Crystal	Space group	Case	Method	Remark	Result	experiment
SrPdIn	Pnma	(001) surface, 12.7 Å film	HSE06 hybrid DFT	-	calculated band gap 0.00 eV	-
triclinic ordered Cd0.5Zn0.5Te	P1	point defect V_{Cd} (q = 0) (site 4 of 4), 32-atom supercell, elemental reference states	MACE-MPA-0 (machine-learned potential)	-	defect formation energy 1.80 eV	-
tetragonal hafnium palladium copper silicide (HfPdCuSi2)	I-4m2	-	PET-OMat-S (machine-learned potential)	-	elastic constant C44 66.85 GPa; Poisson's ratio (Hill average) 0.356; longitudinal speed of sound in a polycrystal 4.970 km/s; transverse speed of sound in a polycrystal 2.352 km/s; elastic Debye temperature 319.4 K	-
Ga8Te4Se3S	P1	Cd substituting for Ga (site 3 of 8), 1 in 16	HSE06+D3(BJ)	-	calculated widest gap near the Fermi level 0.807 eV; calculated gap between filled and empty levels 0.000 eV	-
monoclinic AgGaOS	P21/c	(110) slab, 9.2 Å thick	GGA-PBEsol	-	calculated smallest direct gap 1.660 eV	-
tetragonal cadmium tin sulfide (Cd4SnS5)	I4/mmm	point defect V_{Cd} (q = 0) (site 1 of 2), 50-atom supercell, elemental reference states	PET-OMat-S (machine-learned potential)	-	defect formation energy 0.63 eV	-
rhombohedral palladium telluride (Pd2Te3)	R-3m	-	r2SCAN meta-GGA	-	volume 24.2 Å³ per atom	-
monoclinic LaScGeO5	C2/c	point defect Y_{La}, 1 out of 4	DD-r2SCANH	-	calculated widest gap near the Fermi level 6.830 eV; calculated gap between filled and empty levels 6.830 eV	-
tetragonal intermetallic Fe8Ir	I4/mmm	-	GGA-PBEsol	-	lowest optical phonon at the zone centre (negative if imaginary) 108.3 cm⁻¹	-
MnFe2Ni3	C2/m	(110) surface, 9.3 Å film	GGA-PBEsol	doubtful: the cells may be in different spin or electronic states, so their differences needn't come from the stated change	spin polarisation near the Fermi level -41.54 %; largest spin moment on one atom 3.292 μB	-
tetragonal intermetallic Ti3Nb2	I4/mmm	(001) slab, 14.5 Å thick	WC	-	density of states within about 0.2 eV of the Fermi level 1.753 states/eV per atom	-
CaMgS2O8	P-3m1	Au substituting for Mg, 1 in 6	revM06	doubtful	calculated widest gap near the Fermi level 4.365 eV	-
orthorhombic In4NAs3	Amm2	point defect V_{As} (q = 0) (site 2 of 2), 32-atom supercell, elemental reference states	r2SCAN meta-GGA	-	defect formation energy 1.34 eV	-
chalcopyrite Ga0.5Al0.5As	-	(110) slab, 14.0 Å thick	WC	-	electron affinity 4.35 eV	-
tetragonal intermetallic Mg9In2Al	P4/mmm	point defect N_{i} (q = 0), 48-atom supercell, elemental reference states	TM	doubtful: it includes the strain energy of another functional's geometry	defect formation energy -0.71 eV	-
tetragonal intermetallic Pd5Au2Cu	I4/mmm	point defect Pt_{Au}, 25% Pt substitution	GGA-PBEsol	doubtful: the k-mesh, or the interpolation on it, may be too coarse	density of states within about 0.4 eV of the Fermi level 1.090 states/eV per atom	-
Ir	P63/mmc	(0001) surface, 6.6 Å film	r2SCAN meta-GGA	-	calculated band gap 0.00 eV	bulk Ir (Fm-3m): band gap = 0 eV (a metal, no gap)
TlSe-type KInS2	I4/mcm	-	HSE06 hybrid DFT	-	calculated widest gap near the Fermi level 3.259 eV; calculated gap between filled and empty levels 3.259 eV	-
Ni5AsTe2	-	Bi substituting for As in a sheet, 1 in 4	r2SCAN+rVV10+SOC	-	substitution energy 1.13 eV	-
rhombohedral US2Cl2	R-3m	-	MGGAC	-	hole mass (harmonic mean over directions) 1.935 m_e	-
monoclinic HfSn2S4Se2	C2/m	isolated sheet, 2 ML	r2SCAN+D3(BJ)	-	mean electron mass 0.64 electron masses	-
orthorhombic cesium lead antimonide (CsPbSb)	Cmc21	-	GGA-PBEsol	-	volume 41.8 Å³ per atom	-
Al2B2PSb3	P1	-	GGA-PBEsol	doubtful: it relaxed to a cell whose proportions differ from the given one's by over 8%	calculated band gap 0.00 eV	-
Sc3AsS2	C2/m	P substituting for As, 1 in 5	PET-OMAD-S (machine-learned potential)	-	substitution energy -0.45 eV	-